dilithium tetraborate (#110) was studied in LDA, where its heat of formation equals -2.72 eV per atom. Experiment gives Li2B4O7 (I41cd) a formation enthalpy of -2.68 eV/atom (298 K).
Within PBE+D3, BN (F-43m) is found to have a static dielectric constant ε0 of 6.9. In experiments on BN (F-43m), the static permittivity is 7.1 (300 K, infrared reflectivity).